Simulation summary

compound	space group	system	functional	remark	result	experiment
BiBO3	P2_1/c	point defect Sb_Bi, site fraction 1/8	DSH	-	calculated width of the largest electronic gap close to EF 5.336 eV; calculated occupied-unoccupied gap 5.336 eV	-
K2PdF6	P-3m1	point defect Cu_Pd, site fraction 1/6	r²SCAN+rVV10	-	calculated width of the largest electronic gap close to EF 1.329 eV; calculated occupied-unoccupied gap 0.000 eV	-
Sn3Ge5SeTe7	P1	-	DFT-LDA	-	calculated width of the largest electronic gap close to EF 0.208 eV; calculated occupied-unoccupied gap 0.208 eV	-
In7AlP4As4	Cmm2	neutral point defect Va_As (next to 4 In), 32-atom host supercell	AM05	-	calculated width of the largest electronic gap close to EF 0.348 eV; calculated occupied-unoccupied gap 0.000 eV	-
Hg3ZnS2Se2	Cmm2	-	HSE06 hybrid DFT	-	calculated width of the largest electronic gap close to EF 0.662 eV; calculated occupied-unoccupied gap 0.662 eV	-
Ge2Si	P-3m1	point defect Bi_Ge (site 1 of 4), site fraction 1/24	rSCAN	-	calculated width of the largest electronic gap close to EF 0.416 eV; calculated occupied-unoccupied gap 0.000 eV	-
KAs4O6Br	P6/mmm	-	DD-RSH-CAM	-	calculated width of the largest electronic gap close to EF 5.644 eV; calculated occupied-unoccupied gap 5.644 eV	-
Cd7ZnTe8	P3m1	-	PBE0	-	calculated width of the largest electronic gap close to EF 2.159 eV; calculated occupied-unoccupied gap 2.159 eV	-
ZnIn2SiO6	R-3	point defect Ga_Zn, site fraction 1/4	HSE06 hybrid DFT	-	calculated width of the largest electronic gap close to EF 3.063 eV; calculated occupied-unoccupied gap 0.000 eV	-
wolframite-type InNbO4	-	point defect Fe_In, site fraction 1/4	r²SCAN50	-	calculated width of the largest electronic gap close to EF 7.892 eV; calculated occupied-unoccupied gap 7.892 eV; net magnetic moment of the simulation cell (spin only) 5 μ_B; largest local spin magnetic moment μ_spin 4.457 μ_B	-
RbMgAuTe2	C2/m	-	DFT-LDA	-	calculated width of the largest electronic gap close to EF 2.015 eV; calculated occupied-unoccupied gap 2.015 eV	-
PbZnSe2	P6_3mc	point defect Ag_Pb, site fraction 1/8	DFT-LDA	-	calculated width of the largest electronic gap close to EF 0.702 eV; calculated occupied-unoccupied gap 0.000 eV	-
AgNCO	Cmcm	point defect Fe_Ag, site fraction 1/8	r²SCAN+rVV10	-	calculated width of the largest electronic gap close to EF 0.612 eV; calculated occupied-unoccupied gap 0.612 eV	undoped AgNCO (Cmcm): optical gap = 4.0 eV (optical)
Ga2Ge2O7	C2/m	point defect In_Ge, site fraction 1/6	DFT-LDA	-	calculated width of the largest electronic gap close to EF 2.199 eV; calculated occupied-unoccupied gap 0.000 eV	-
Ca2SnGeTe4	P2/m	-	HSE06 hybrid DFT	-	calculated width of the largest electronic gap close to EF 1.615 eV; calculated occupied-unoccupied gap 1.615 eV	-
8H-ZnS	-	point defect I_S (site 4 of 4), 3.12% I substitution	r²SCAN+D3(BJ)	doubtful: the moment doesn't fit the electron count, so bands are partly filled on this k-mesh	calculated width of the largest electronic gap close to EF 1.771 eV; calculated occupied-unoccupied gap 0.000 eV	undoped ZnS (8H, P63mc): band gap = 3.83 eV
MgZn4O5	R3m	N substituting for O (site 4 of 5), 6.67% N	GW (G₀W₀@r²SCAN)	doubtful	calculated width of the largest electronic gap close to EF 1.185 eV	Mg0.2Zn0.8O (wurtzite, P63mc): band gap = 3.58 eV (film, 300 K, UV-Vis transmittance and reflectance)
KMgCuS2	P-1	Bi substituting for S, 1 in 12	DFT-LDA	-	calculated width of the largest electronic gap close to EF 1.434 eV; calculated occupied-unoccupied gap 0.169 eV	-
CsMnBiCl6	P312	-	DD-r²SCANH	-	calculated width of the largest electronic gap close to EF 6.395 eV; calculated occupied-unoccupied gap 6.395 eV; largest local spin magnetic moment μ_spin 4.674 μ_B	-
MgMnC2O6	R-3	point defect Fe_Mn, site fraction 1/4	TASK	doubtful: the run may have ended in a false, metastable or unconverged electronic or spin state	calculated width of the largest electronic gap close to EF 2.801 eV; calculated occupied-unoccupied gap 0.000 eV	-
Co3Si7	Im-3m	In substituting for Si (4-fold site), 1 in 28	HSE06 hybrid DFT	-	calculated width of the largest electronic gap close to EF 0.363 eV; calculated occupied-unoccupied gap 0.000 eV	-
Hf2ZrGeO8	I-42m	neutral point defect F_i, 24-atom host supercell	DFT-LDA	-	calculated width of the largest electronic gap close to EF 3.899 eV; calculated occupied-unoccupied gap 0.000 eV	-
SC16 GaAs	Pa-3	Mo substituting for Ga, 1 in 16	r²SCANh	doubtful: the moment doesn't fit the electron count, so bands are partly filled on this k-mesh	calculated width of the largest electronic gap close to EF 0.492 eV; calculated occupied-unoccupied gap 0.000 eV; net magnetic moment of the simulation cell (spin only) 2 μ_B; largest local spin magnetic moment μ_spin 1.965 μ_B	undoped GaAs (phase not stated): band gap = 1.42 eV (298 K, direct, intrinsic)
Al4PAsSb2	Amm2	point defect Zn_Al (next to 2 As and 2 Sb), site fraction 1/24	WC	-	calculated width of the largest electronic gap close to EF 0.472 eV; calculated occupied-unoccupied gap 0.000 eV	-